[r2SCAN] (20-1) TlCr3S5 surface (C2/m, monoclinic): surface energy = 0.5 J/m²
[PBEsol+DMFT at 600 K with a fixed double counting, paramagnetic] tau-Sc2Ni21B6: paramagnet's gap by DMFT = 0.0 eV, mass enhancement by DMFT = 1.49, electronic heat capacity coefficient γ by DMFT, per formula unit = 59.3 mJ/(mol K²), largest instantaneous local moment along one axis by DMFT = 1.04 μB, paramagnet's largest lasting local moment along one axis by DMFT = 0.21 μB
[the RPA on a second structure type (on r2SCAN's orbitals)] CaH2 (Fm-3m): relative energy of the rutile form by the RPA = 83 meV per atom, absolute RPA energy difference from the rutile form = 83 meV per atom
[r2SCANh] LiTa3O8 (Pma2, orthorhombic), no spin: formation energy = -3.0 eV per atom
[r2SCAN] (001) Hg2Cd3SeS4 surface (I-4m2, tetragonal) (remark: may be polar): surface energy = 1.2 J/m²
[r2SCAN+rVV10] SrCd2As2 (P-3m1, trigonal): density = 6.04 g/cm³, energy above competing phases = -92 meV/atom, cohesive energy = 2.93 eV/atom
[r2SCAN+U] Ca2TaMoO6 (P21/c, monoclinic): net magnetic moment = 0.0 μB per atom
[r2SCAN] (110) Cr2Rh5 surface (C2/c, monoclinic): surface energy = 2.5 J/m²
[r2SCAN] Y3NiSn2 (Pnma, orthorhombic): formation energy = -0.8 eV per atom
[r2SCAN+U] MnF6 (P-1): volume = 12 Å³ per atom
[r2SCAN] CaRh (Cmcm, orthorhombic): volume = 21 Å³ per atom
[r2SCAN] Al5Si (Cmmm, orthorhombic): volume = 16 Å³ per atom
[r2SCAN+rVV10] CaC2-III: volume = 16 Å³ per atom [expt.: CaC2 (P-1): volume = 16.32 Å³/atom (diffraction)]
[HSE06] PbZn2F6 (P-31m): theoretical band gap = 5.7 eV
[r2SCAN+rVV10] SiSe (Pnma): volume = 22 Å³ per atom
[r2SCAN] beta-B6O: density = 2.63 g/cm³, energy above competing phases = -41 meV/atom, cohesive energy = 6.47 eV/atom [expt.: B6O (R-3m): density = 2.601 g/cm³]
[r2SCAN] half-Heusler ZrPdSn: shear modulus = 62 GPa, Young's modulus = 160 GPa
[r2SCAN] CaTiAs2 (R-3m): density = 4.66 g/cm³, energy above competing phases = -10 meV/atom, cohesive energy = 4.31 eV/atom, states at Fermi level = 0.20 per eV per atom
[r2SCAN] fluorcaphite (SrCa4(PO4)3F): density = 3.43 g/cm³, energy above competing phases = 4 meV/atom, cohesive energy = 5.89 eV/atom
[r2SCAN] MnFeAs (P-62m, hexagonal): net magnetic moment = 0.0 μB per atom
[r2SCAN+rVV10] (021) RaSbO2Cl surface (Cmcm, orthorhombic): surface energy = 0.7 J/m²
[r2SCAN] (331) fluorite CdF2 surface (Fm-3m, cubic): surface energy = 0.6 J/m²
[r2SCAN] (111) Pr3Rh2Sn2 surface (Pbcm, orthorhombic): work function = 2.9 eV
[HSE06] CuSbSe (Pbcn, orthorhombic): theoretical band gap = 0.6 eV